Simulation summary

Calculations on a sheet of SiBiTe3 [R-3] (1 layer) with HSE06+D3 yield a calculated VBM–CBM gap of 1.97 eV. In experiments on bulk SiBiTe3 (R-3), the band gap is 0.25 eV (infrared absorption edge).
Calculations on ordered Ga₁.₅Al₀.₅NAs [Cm, #8] with MS0 yield a calculated VBM–CBM gap of 0.00 eV.
Calculations on a (100) film of Co₃Si (≈8-Å-thick layer) with HSE12s yield a calculated VBM–CBM gap of 0.00 eV.
Calculations on the (112̄0) facet of ZrAuIn [P6₃/mmc, #194] (9.6 Å thick film) with HSE06 hybrid DFT yield a calculated VBM–CBM gap of 0.00 eV.
Calculations on Ca₂AuGa [P4/mmm, #123] with DFT (PBEsol) yield a calculated VBM–CBM gap of 0.00 eV.
Calculations on ordered MgHf₀.₂₅Zr₀.₇₅RhGa [P4̄3m, #215] with DFT (PBEsol) yield a calculated VBM–CBM gap of 0.00 eV.
With HISS+SOC, we obtain for the (11-20) surface of PtCu2Al2 [P3m1] (8.1 Å film) a calculated VBM–CBM gap of 0.00 eV.
With DFT (PBEsol), we obtain for HfTa4Ir5 [P4/mmm] a calculated VBM–CBM gap of 0.00 eV.
Calculations on a (101) film of Sr₃Co₂O₄Cl₂ (around 8 angstroms thick, outermost cobalt swapped out for iron) with DFT (PBEsol) yield a calculated VBM–CBM gap of 0.00 eV.
Calculations on the (100) surface of Cd2Hg2ZnTe5 [I-4m2] (4.5 Å film) with r2SCAN meta-GGA yield a calculated VBM–CBM gap of 1.77 eV.
With PBEsol+DMFT, we obtain for TiPtS₃Te [Cm, #8] a calculated VBM–CBM gap of 0.34 eV.
With HISS, we obtain for the (110) facet of BaScAuS₃ [Cmcm, #63] (3.8 Å thick film) a calculated VBM–CBM gap of 3.00 eV.
Calculations on a sheet of Pt₃NiO₈ [R3̄m, #166] (2 monolayers) with HSE06 hybrid DFT yield a calculated VBM–CBM gap of 2.09 eV.
Calculations on the (112̄0) facet of Hf₂CSb [R3̄m, #166] (6.8 Å thick film) with HSE06 hybrid DFT yield a calculated VBM–CBM gap of 0.00 eV.
Calculations on Ti₂TaSiGe₅ [C2, #5] with r2SCAN meta-GGA yield a calculated VBM–CBM gap of 0.00 eV.
With HISS+SOC, we obtain for the (110) facet of Hf₂Pt₂AlSb [I4̄2d, #122] (6.6 Å thick film) a calculated VBM–CBM gap of 0.00 eV.
With HISS, we obtain for the (100) facet of Rh₂PtIn [I4/mmm, #139] (6.0 Å thick film) a calculated VBM–CBM gap of 0.00 eV.
With r2SCAN meta-GGA, we obtain for the (100) facet of Sr₂MnTeO₆ [I4/m, #87] (5.6 Å thick film) (remark: not the ground state) a calculated VBM–CBM gap of 1.32 eV.
With EV93, we obtain for PdSe6I2 [P-1] a calculated VBM–CBM gap of 0.98 eV.
With r2SCAN meta-GGA, we obtain for the (001) facet of TaRh₂ [Pnma, #62] (8.2 Å thick film) a calculated VBM–CBM gap of 0.00 eV.
With HSE06 hybrid DFT, we obtain for the (010) surface of Ti2TaAl3 [Cmmm] (17.8 Å film) a calculated VBM–CBM gap of 0.00 eV.
With vdW-DF3-opt1, we obtain for LaYSn₂ [Pm, #6] a calculated VBM–CBM gap of 0.00 eV.
With r2SCAN meta-GGA, we obtain for a sheet of ordered NiSe₀.₅S₁.₅ [P3̄m1, #164] (2 monolayers) a calculated VBM–CBM gap of 0.00 eV.
With DFT-LDA, we obtain for the (101) facet of strontium hydride fluoride (SrHF) [P4/nmm, #129] (13.3 Å thick film) a calculated VBM–CBM gap of 2.67 eV.